Computed values

compound	space group	case	theory	remark	result	experimental value
Ag2Ga2SSe3	C2	Ge substituting for Ga, 1 in 8	DFT-HSE06	-	calculated widest gap near the Fermi level 0.981 eV; calculated gap between filled and empty levels 0.000 eV	-
Pb6S2Se3Te	P3m1	neutral vacant Pb site (site 6 of 6), 36-atom host supercell	SCAN	-	calculated widest gap near the Fermi level 0.874 eV; calculated gap between filled and empty levels 0.000 eV	-
BaP2O4H4	Ccce	-	r²SCAN0	-	calculated widest gap near the Fermi level 7.563 eV; calculated gap between filled and empty levels 7.563 eV	-
In3NP2	I-4m2	Ga substituting for In (next to 2 N and 2 P), 1 in 15	HISS	-	calculated widest gap near the Fermi level 0.772 eV; calculated gap between filled and empty levels 0.772 eV	-
O3ScY	Pnma	-	CAM-B3LYP	-	calculated widest gap near the Fermi level 9.570 eV; calculated gap between filled and empty levels 9.570 eV	O3ScY (amorphous): band gap 6.0 eV (film)
karrooite (MgO5Ti2)	Cmcm	W substitutional on Mg, on 1 of 6 sublattice sites	HISS	-	calculated widest gap near the Fermi level 3.051 eV; calculated gap between filled and empty levels 1.086 eV; net spin moment of the cell 4 μB	undoped MgO5Ti2 (Cmcm): band gap 3.6 eV (298 K)
Pb3Se3SnTe	Amm2	Na substitutional on Pb (next to 4 Se and 2 Te), on 1 of 12 sublattice sites	DFT-HSE06	-	calculated widest gap near the Fermi level 0.424 eV; calculated gap between filled and empty levels 0.000 eV	-
Bi2O6Sr	P-31m	S substitutional on O, on 1 of 18 sublattice sites	DFT-PBEsol	-	calculated widest gap near the Fermi level 0.686 eV; calculated gap between filled and empty levels 0.686 eV	undoped Bi2O6Sr (PbSb2O6 type, P-31m): band gap 1.93 eV
Cu2HfSSe2	P-1	-	r²SCAN50	-	calculated widest gap near the Fermi level 3.851 eV; calculated gap between filled and empty levels 3.851 eV	-
scheelite-type BaWO4	I41/a	Ga substituting for W, 1 in 4	DFT-PBEsol	-	calculated widest gap near the Fermi level 3.849 eV; calculated gap between filled and empty levels 0.000 eV	-
Br4HgLi2	I-42m	-	DFT-r2SCAN	-	calculated widest gap near the Fermi level 2.907 eV; calculated gap between filled and empty levels 2.907 eV	-
Rb2Sb2Al2O7	P-3m1	-	PBEsol+SOC	-	calculated widest gap near the Fermi level 3.557 eV; calculated gap between filled and empty levels 3.557 eV	-
AuLaS2	Pc	neutral S self-interstitial, 32-atom host supercell	DFT-HSE06	-	calculated widest gap near the Fermi level 2.712 eV; calculated gap between filled and empty levels 2.712 eV	-
Ca3O8V2	C2/m	K substitutional on Ca (site 1 of 2), 16.7% K doping	DFT-HSE06	-	calculated widest gap near the Fermi level 4.209 eV; calculated gap between filled and empty levels 0.000 eV; net spin moment of the cell 1 μB; largest spin moment on one atom 0.210 μB	undoped Ca3O8V2 (R3c): band gap 3.55 eV (powder, UV-vis diffuse reflectance)
Al3As4Ga	P3m1	neutral Ga on the As site (site 4 of 4), 32-atom host supercell	RS-DDH	doubtful	calculated widest gap near the Fermi level 0.457 eV; net spin moment of the cell 0.500 μB; largest spin moment on one atom 0.105 μB	undoped Ga0.25Al0.75As (alloy, F-43m): band gap 2.0 eV (300 K, indirect, Schottky barrier photoresponse)
CdSTe2Zn2	P3m1	-	BLYP+D3(BJ)	-	calculated widest gap near the Fermi level 0.769 eV; calculated gap between filled and empty levels 0.769 eV	-
double perovskite GdO6RuSr2	-	neutral O self-interstitial, 40-atom host supercell	HISS	not the ground state	calculated widest gap near the Fermi level 3.120 eV; calculated gap between filled and empty levels 3.120 eV; net spin moment of the cell 40 μB; largest spin moment on one atom 6.909 μB	-
gamma-Ba4O9Ta2	P6_3/m	Br substitutional on O (4-fold site), on 1 of 18 sublattice sites	GW (G0W0 from r²SCAN)	-	calculated widest gap near the Fermi level 3.159 eV; calculated gap between filled and empty levels 2.093 eV	-
Al2B3N6Sc	Cm	-	RS-DDH	-	calculated widest gap near the Fermi level 4.613 eV; calculated gap between filled and empty levels 4.613 eV	-
hexagonal HgO	-	Ga substitutional on Hg, on 1 of 12 sublattice sites	HSE06+D3(BJ)	-	calculated widest gap near the Fermi level 1.413 eV; calculated gap between filled and empty levels 0.000 eV	undoped HgO (Pnma): band gap 2.2 eV (at an unstated temperature)
Cd3MgO6Zn2	Pm	neutral vacant Cd site (site 3 of 3), 24-atom host supercell	r²SCAN+D4	-	calculated widest gap near the Fermi level 0.499 eV; calculated gap between filled and empty levels 0.019 eV	-
As2Ga3In3P4	Pmm2	-	DD-RSH-CAM	-	calculated widest gap near the Fermi level 1.266 eV; calculated gap between filled and empty levels 1.266 eV	-
CdO6Sn3Zn2	Cm	neutral O self-interstitial, 24-atom host supercell	HSE06+D3(BJ)	-	calculated widest gap near the Fermi level 2.685 eV; calculated gap between filled and empty levels 2.685 eV	-
As3PRu2	Pm	-	r²SCAN-L	doubtful: the k-points may have missed a band edge, or a crossing of bands	calculated widest gap near the Fermi level 0.500 eV; calculated gap between filled and empty levels 0.500 eV	-
AlC2CsO6	R-3	neutral Al self-interstitial, 40-atom host supercell	DFT-HSE06	-	calculated widest gap near the Fermi level 2.386 eV; calculated gap between filled and empty levels 2.386 eV; net spin moment of the cell 1 μB; largest spin moment on one atom 0.377 μB	-
K2O2Zn	Ibam	-	PBEsol0	-	calculated widest gap near the Fermi level 4.362 eV; calculated gap between filled and empty levels 4.362 eV	-
Cd2Hg5Te7	I-4m2	neutral Cd vacancy, 28-atom cell	DFT-HSE06	doubtful: the moment doesn't fit the electron count, so bands are partly filled on this k-mesh	calculated widest gap near the Fermi level 0.235 eV; calculated gap between filled and empty levels 0.000 eV; net spin moment of the cell 0.750 μB; largest spin moment on one atom 0.209 μB	-
RaAg2SnSe4	I222	-	DFT-PBEsol	doubtful: the result may have an error that comes from the set-up or the analysis	calculated widest gap near the Fermi level 0.448 eV	-
InGa3AlN5	Imm2	neutral N vacancy (site 1 of 5), 50-atom cell	r²SCAN+rVV10	-	calculated widest gap near the Fermi level 2.053 eV; calculated gap between filled and empty levels 0.000 eV	-
La2NbO8Ta	C2	-	GW (G0W0 from PBEsol)	-	calculated widest gap near the Fermi level 5.537 eV; calculated gap between filled and empty levels 5.537 eV	-
Cu2GeS2Se2Zn	Pmn2_1	I substitutional on S (site 1 of 2), 25% I doping	DFT-HSE06	-	calculated widest gap near the Fermi level 0.625 eV; calculated gap between filled and empty levels 0.000 eV	Cu2GeS2Se2Zn (alloy, I-4): band gap 1.69 eV (film, external quantum efficiency edge)
CuGd2RbS4	Cmcm	-	DFT-HSE06	-	calculated widest gap near the Fermi level 1.613 eV; calculated gap between filled and empty levels 1.613 eV; largest spin moment on one atom 7.006 μB	-